Calculated properties

ordered Ga0.5Al0.5N(100) slab (P-4m2), 7.9 Å thick layer by DFT-LDA (remark: doubtful: it includes the strain energy of another functional's geometry) → surface energy 2.34 J/m²
1T-SnSSe by PBE+D3(BJ) → volume 24.0 Å³ per atom
CdSiP2 (P3m1), neutral Cd(P) (next to 1 Cd and 3 Si), 36-atom simulation cell by DFT-LDA → density of states within about 0.4 eV of the Fermi level 0.289 states/eV per atom
Rh, (311) thin film, thickness ≈ 11 Å, Co substituted for the outermost Rh by DFT (r2SCAN) (remark: doubtful) → work function 4.46 eV
SiO2(100) slab (I41/amd), 7.0 Å thick layer by HSE06@PBE → electron affinity 2.09 eV; vs experiment: SiO2 (phase not stated): electron affinity = 0.9 eV
PbSn4Te5 (I4/mmm), (110) surface, 6.4 Å film by hybrid DFT (HSE06) → calculated band gap 1.10 eV
β-GaSe, 2D slab, number of layers: 1 by PET-OMAD-S+D3(BJ) (machine-learned potential) → formation energy -0.43 eV per atom
MoReS4 (Pm) by DFT-LDA → density of states within about 0.2 eV of the Fermi level 0.457 states/eV per atom
Sc2InAlN4 (P2/m), neutral In vacancy, 32-atom cell by DFT (r2SCAN) (remark: doubtful: the moment doesn't fit the electron count, so bands are partly filled on this k-mesh) → net spin moment of the cell 1.449 μB, largest spin moment on one atom 0.150 μB
wolframite-type InTaO4 by DFT (r2SCAN) → calculated band gap 4.26 eV
Cu (Fm-3m) by DFT (r2SCAN) → density of states within about 0.4 eV of the Fermi level 0.306 states/eV per atom, shear modulus (Hill average) 57.86 GPa, Young's modulus (Hill average) 155.2 GPa, elastic constant C11 201.7 GPa, elastic constant C12 143.7 GPa, elastic constant C44 91.58 GPa; vs experiment: shear modulus = 46.4 GPa (fcc), Young's modulus = 117 GPa (bulk material), C11 = 168.7 GPa (fcc, 300 K, resonant ultrasound spectroscopy), C12 = 121.4 GPa (single crystal, 300 K), C44 = 75.8 GPa (fcc, single crystal, 298 K)
TaWMoS6, neutral V(S) (next to 1 Ta and 2 W) in a sheet, relative to the pure elements, supercell of 27 atoms by DFT (r2SCAN) → formation energy 3.38 eV